{"formula": "yttrium nitride (YN)", "sg": "P6_3/mmc", "xc": "PBEsol", "remark": "without LO-TO splitting", "highest optical phonon frequency at Γ [cm-1]": 438}
{"formula": "Rb2ZnI3Cl", "sg": "Immm", "xc": "LDA", "remark": "without LO-TO splitting", "highest optical phonon frequency at Γ [cm-1]": 195}
{"formula": "InAl4SbAs4", "sg": "R3m", "case": "biaxially strained by -0.5% in the (11-20) plane", "xc": "PET-OMAD-S (machine-learned potential)", "remark": "without LO-TO splitting", "highest optical phonon frequency at Γ [cm-1]": 366}
{"formula": "Ge5SSe2Te2", "sg": "R3m", "case": "biaxially strained by +2% in the (0001) plane", "xc": "r2SCAN", "remark": "without LO-TO splitting", "highest optical phonon frequency at Γ [cm-1]": 231}
{"formula": "Al2LaCu", "sg": "F-43m", "xc": "MACE-MPA-0 (machine-learned potential)", "remark": "without LO-TO splitting", "highest optical phonon frequency at Γ [cm-1]": 253}
{"formula": "Al2InGa2As5", "sg": "Cm", "case": "+2.4% biaxial strain in the (010) plane, other dimensions held", "xc": "HSE06", "remark": "without LO-TO splitting", "highest optical phonon frequency at Γ [cm-1]": 344}
{"formula": "Hg5SSeTe3", "sg": "R3m", "case": "uniaxial strain ε = +1% along [0001]", "xc": "r2SCAN", "remark": "without LO-TO splitting", "highest optical phonon frequency at Γ [cm-1]": 238}
{"formula": "AuInSb", "sg": "R-3m", "xc": "MACE-MPA-0 (machine-learned potential)", "remark": "without LO-TO splitting", "highest optical phonon frequency at Γ [cm-1]": 118}
{"formula": "indium gallium arsenide (In3Ga2As5)", "sg": "R3m", "case": "biaxially strained by -1.5% in the (0001) plane", "lab value": "unstrained In0.6Ga0.4As (alloy, F-43m): highest zone-centre phonon 255 cm⁻¹ (far-infrared reflectivity)", "xc": "SevenNet-l3i5 (machine-learned potential)", "remark": "without LO-TO splitting", "highest optical phonon frequency at Γ [cm-1]": 226}
{"formula": "Sc2RuIr intermetallic", "sg": "P4/mmm", "xc": "r2SCAN", "remark": "without LO-TO splitting", "highest optical phonon frequency at Γ [cm-1]": 332}
{"formula": "rubidium cadmium fluoride (Rb2CdF4)", "sg": "I4/mmm", "xc": "PBEsol", "remark": "without LO-TO splitting", "highest optical phonon frequency at Γ [cm-1]": 409}
{"formula": "Mg2Cd3S4Se", "sg": "Imm2", "xc": "PBEsol", "remark": "without LO-TO splitting", "highest optical phonon frequency at Γ [cm-1]": 364}